First-principles data

At the rev-vdW-DF2 level, Ag3TiF7 in R3m shows a calculated band gap of 1.5 eV.

At the TASK level, ordered Mg0.5Hg0.5Te in Pmn2_1 shows a calculated smallest direct gap of 1.484 eV.

According to HISS, ordered W0.75Mo0.25 in Cmmm has a density of states within about 0.2 eV of the Fermi level of 0.297 states/eV per atom and a mean Fermi velocity of 8.718 10⁵ m/s.

According to DFT-PBEsol, ordered Ba0.25Sr0.75HP in Imm2 has an energy of formation of -0.7 eV/atom.

According to rVV10, VS2 in R-3m (same cell size and shape as NbS2) (remark: without LO-TO splitting) has a top optical phonon of 329 cm-1. In the lab, unstrained VS2 (P-3m1) shows a highest zone-centre phonon of 390 cm⁻¹ (powder, 5 K, far-infrared absorption in a CsI pellet).

According to GFN1-xTB (tight binding), GaAl2BAs4 in R3m has an elastic constant C44 of 24.67 GPa, a Poisson's ratio (Hill average) of 0.334, a Vickers hardness (empirical estimate) of 4.483 GPa, a longitudinal speed of sound in a polycrystal of 5.154 km/s, a transverse speed of sound in a polycrystal of 2.573 km/s and an elastic Debye temperature of 316.1 K.

At the DFT (LDA) level, Ba2InPO6 in Fm-3m (remark: without LO-TO splitting) shows a top optical phonon of 753 cm-1.

According to HSE06+D3(BJ), SiAsH in R3m (same cell size and shape as SiPH) has a calculated band gap of 2.3 eV.